Calculated properties

PBEsol predicts that Mg₄SiGe₃N₈ (P1) (remark: doubtful) has a hole mass (harmonic mean over directions) of 2.019 m_e.
As measured, CdO (Fm-3m) at ambient pressure has a volume of 12.94 Å³/atom (diffraction). r2SCAN gives CdO (cadmium oxide) (Fm3̄m) (under 4 GPa pressure) a volume of 13 Å³/atom.
PET-OMAD-S (machine-learned potential) predicts that ordered NbAs₀.₅P₀.₅ (Cm) has a lowest optical phonon at the zone centre (negative if imaginary) of 107.7 cm⁻¹.
PBE+D3 gives BiSb₃Te₆ (R3m) (-3.6% [11̄00] uniaxial strain, lateral dimensions fixed) an energy relative to the unstrained cell of 11.15 meV/atom and a uniaxial stress, positive in tension of -3.062 GPa.
PBE predicts that GeCd₃Zn₂O₆ (P3m1) has an energy of formation of -1.1 eV/atom.
r2SCAN predicts that ordered Ta₀.₅Nb₀.₅C (Pmmn) has a volume of 11 Å³/atom.
PBE+D3(BJ) predicts that VWSSe₃ (P3m1) has a net moment of 0.1 μB/atom.
r2SCAN predicts that SrCaTi₂O₆ (strontium calcium titanium oxide) (Imm2) has a calculated smallest direct gap of 2.640 eV.
PET-OMAD-S (machine-learned potential) gives TlSe (thallium selenide) (P6₃/mmc) (under biaxial strain of -0.5% in the (0001) plane) an energy relative to the unstrained cell of 0.330 meV/atom and a mean in-plane stress, positive in tension of -0.329 GPa.
PBE+D3(BJ) predicts that HfZrSSe3 (P3m1) (-1.5% biaxial strain in the (0001) plane) has a lowest optical phonon at the zone centre (negative if imaginary) of 28.06 cm⁻¹.
PET-OMAD-S+D3(BJ) (machine-learned potential) gives AlBNP (P3m1) (under 5 GPa pressure) a volume of 11 Å³/atom.
MACE-MPA-0 (machine-learned potential) predicts that Na₂OsCl₃Br₃ (Fmm2) has a lowest optical phonon at the zone centre (negative if imaginary) of -47.35 cm⁻¹.
PBE gives the Fe-Co-Ni compound Fe₇Co₄Ni₃ (P4/mmm) (uniaxially strained by -2% along [001]) a lattice constant a of 2.724 Å, a lattice constant c of 21.72 Å, a density of 8.269 g/cm³, a mean distance to the nearest neighbour of 2.465 Å, a shortest distance from Co to its first shell of neighbours of 2.431 Å and a longest distance from Co to its first shell of neighbours of 3.010 Å.
PET-OMat-S (machine-learned potential) gives the Lu-Y-Co compound LuYCo₄ (F4̄3m) a lowest optical phonon at the zone centre (negative if imaginary) of 106.6 cm⁻¹.
PBEsol gives the Co-Ag-Al compound CoAgAl₂ (P4/mmm) a density of 6.731 g/cm³, a mean distance to the nearest neighbour of 2.540 Å, a lattice constant a of 2.854 Å, a lattice constant c of 6.686 Å and a mean distance from the Ag site to its 14 nearest neighbours of 2.898 Å.
PBEsol predicts that the Ta-W compound TaW (Cmmm) (uniaxially strained by -1.5% along [001]) has a density of states within about 0.2 eV of the Fermi level of 0.731 states/eV per atom, a mean Fermi velocity of 6.499 10⁵ m/s, an energy relative to the unstrained cell of 2.707 meV/atom and a uniaxial stress, positive in tension of -3.584 GPa.
In experiments on unstrained Rb3Au3Sb2 (R-3m), the volume is 32.49 Å³/atom (diffraction). PBEsol+D3(BJ) gives Rb3Au3Sb2 (R-3m) (-0.75% uniaxial strain along [0001]) a volume of 29 Å³/atom.
SCAN gives LaHfNO₂ (I2₁2₁2₁) a mean electron mass of 0.65 m_e.
r2SCAN predicts that TaCrN₂ (tantalum chromium nitride) (P3̄m1) (cell parameters taken from TaMoN₂) has a density of states within about 0.2 eV of the Fermi level of 0.275 states/eV per atom, a mean Fermi velocity of 4.756 10⁵ m/s, a spin polarisation near the Fermi level of 14.06 % and a largest spin moment on one atom of 2.846 μB.
PBEsol predicts that Mn₃Ni₂Si (manganese nickel silicide) (Fd3̄m) (under biaxial strain of +1.5% in the (001) plane, other dimensions fixed) has a mean distance to the nearest neighbour of 2.390 Å, a shortest distance from Si to its first shell of neighbours of 2.305 Å and a longest distance from Si to its first shell of neighbours of 2.323 Å.
PBE predicts that Hf2GaAl (Cmmm) (+2% biaxial strain in the (010) plane) has a lattice constant a of 6.129 Å, a lattice constant b of 8.056 Å, a lattice constant c of 3.074 Å, a density of 9.927 g/cm³, a mean distance to the nearest neighbour of 2.961 Å and a shortest distance from Ga to its first shell of neighbours of 2.961 Å.
PET-OMat-S (machine-learned potential) gives In₅NP₃As (P1) (P1 configuration) an energy of formation of -0.1 eV/atom.
PET-OMat-S+D3(BJ) (machine-learned potential) gives As2Se3 (C2/m) (+1% biaxial strain in the (100) plane) an energy relative to the unstrained cell of 1.353 meV/atom and a mean in-plane stress, positive in tension of 0.894 GPa.
PBEsol predicts that TiSF₂ (P4/mmm) (cell parameters taken from HfSF₂) has a calculated band gap of 0.2 eV.